{"formula": "AgGaSnS4", "sg": "I-4, #82", "xc": "r2SCAN+rVV10", "V/N [Å³ per atom]": 23.2}
{"formula": "Ga2AlAsSe3", "sg": "P1, #1", "xc": "HSEsol", "V/N [Å³ per atom]": 23.4}
{"formula": "ordered Mg0.75Cd0.25Te", "sg": "P-43m, #215", "xc": "HSEsol", "V/N [Å³ per atom]": 33.3}
{"formula": "Na3Sr2SbO6", "sg": "Fddd, #70", "xc": "PBE0", "V/N [Å³ per atom]": 14.4}
{"formula": "HfTi2N", "sg": "Cmmm, #65", "xc": "DFT (r2SCAN)", "V/N [Å³ per atom]": 14.8}
{"formula": "CuVSbO6", "sg": "Pc, #7", "xc": "r2SCAN+U", "V/N [Å³ per atom]": 10.6}
{"formula": "A-site-ordered perovskite LaMn3Cr4O12", "xc": "DFT (r2SCAN)", "V/N [Å³ per atom]": 10.1}
{"formula": "Sr3In2Ge", "sg": "Cmcm, #63", "xc": "DFT (r2SCAN)", "V/N [Å³ per atom]": 33.7}
{"formula": "mullite-type Bi2Fe4O9", "measured": "volume 13.43 Å³/atom (diffraction)", "xc": "DFT (r2SCAN)", "V/N [Å³ per atom]": 13.6}
{"formula": "CsMgGaF6", "sg": "Imma, #74", "xc": "r2SCAN+rVV10", "V/N [Å³ per atom]": 14.7}
{"formula": "YSc2", "sg": "R-3m, #166", "xc": "DFT (r2SCAN)", "V/N [Å³ per atom]": 27.6}
{"formula": "Na2PdP", "sg": "Cmcm, #63", "xc": "r2SCAN+rVV10", "V/N [Å³ per atom]": 19.8}
{"formula": "KSmGeSe4", "sg": "P2_1, #4", "measured": "volume 28.80 Å³/atom (298 K, diffraction)", "xc": "DFT (r2SCAN)", "V/N [Å³ per atom]": 29.5}
{"formula": "K3ScV2O8", "sg": "P-3m1, #164", "measured": "volume 15.36 Å³/atom (293 K, diffraction)", "xc": "DFT (r2SCAN)", "V/N [Å³ per atom]": 15.2}
{"formula": "SbAsSe3", "sg": "Pnma, #62", "xc": "HSE06+D3", "V/N [Å³ per atom]": 24.1}
{"formula": "In2Ga4O9", "sg": "P-3c1, #165", "xc": "DFT (r2SCAN)", "V/N [Å³ per atom]": 10.6}
{"formula": "MgGaF5", "sg": "C2/c, #15", "xc": "DFT (r2SCAN)", "V/N [Å³ per atom]": 11.8}
{"formula": "ZnInGaTe4", "sg": "I-4", "xc": "hybrid DFT (HSE06)", "V/N [Å³ per atom]": 32.5}
{"formula": "ferroelectric LiTaO3", "sg": "R3c, #161", "measured": "volume 10.56 Å³/atom (diffraction)", "xc": "PBE0", "V/N [Å³ per atom]": 10.5}
{"formula": "LiInGe2O6", "sg": "C2/c, #15", "xc": "DFT (r2SCAN)", "V/N [Å³ per atom]": 12.1}
{"formula": "Zn3Cr3O8", "sg": "C2/m, #12", "xc": "HSEsol", "V/N [Å³ per atom]": 10.1}
{"formula": "Sc3Mg2Zr", "sg": "P4/mmm, #123", "xc": "r2SCAN+rVV10", "V/N [Å³ per atom]": 23.5}
{"formula": "Zr2TcCo", "sg": "Fm-3m, #225", "xc": "DFT (r2SCAN)", "V/N [Å³ per atom]": 17.1}
{"formula": "TiV2C", "sg": "Cmcm, #63", "xc": "DFT (r2SCAN)", "V/N [Å³ per atom]": 11.4}